| crystal | space group | case | functional | result | measured |
|---|---|---|---|---|---|
| GaAlO3 | Cm | -2.4% (100) biaxial strain, out-of-plane dimension fixed | PBEsol | computed minimum direct band gap 3.679 eV | GaAlO3 (alloy, R-3c): band gap 6.45 eV (film, XPS energy-loss onset) |
| MgNi3O4 | R-3m | - | PBEsol | largest local spin magnetic moment μ_spin 1.251 μ_B | - |